First-principles data

With r2SCAN+rVV10, we obtain for orthorhombic NaLaC2O6 in Pmc21, orthorhombic an enthalpy of formation of -2.36 eV per atom. Calculations on Ba3ScBi3 in Cmce with HSEsol yield an enthalpy of formation of -1.07 eV per atom. With PBEsol, we obtain for Ti5TaC5 in C2/m an enthalpy of formation of -0.88 eV per atom. In experiments on WNiO4 (P2/c), the formation enthalpy is -270.9 kcal/mol (298 K). Calculations on wolframite-type WNiO4 with r2SCAN+rVV10 yield an enthalpy of formation of -2.03 eV per atom. Experimentally, AuSb2 (Pa-3) has a formation enthalpy of -16.2 kJ/mol (298 K, solution calorimetry in liquid Sb). Calculations on AuSb2 in C2/c with r²SCAN yield an enthalpy of formation of -0.04 eV per atom. Calculations on triclinic Ag16Cd7Ge8IrTe8Se24 in P1, triclinic with r2SCAN+rVV10 yield an enthalpy of formation of -0.25 eV per atom. With r²SCAN, we obtain for tetragonal In7AgRb2 in P4mm, tetragonal an enthalpy of formation of -0.19 eV per atom. With r²SCAN, we obtain for cubic Pt3Ca in Pm-3m, cubic an enthalpy of formation of -0.64 eV per atom. Calculations on tetragonal Al4NiSc2Si2 in I4/mmm, tetragonal with r2SCAN+rVV10 yield an enthalpy of formation of -0.60 eV per atom. With HSE06+D3, we obtain for cubic Al5In3O12 in Ia-3d, cubic an enthalpy of formation of -2.60 eV per atom. With r2SCAN+rVV10, we obtain for monoclinic Al2GaAs3 in Cc, monoclinic an enthalpy of formation of -0.55 eV per atom. With r2SCAN+rVV10, we obtain for rhombohedral AlCo2Fe2 in R-3m, rhombohedral an enthalpy of formation of -0.28 eV per atom.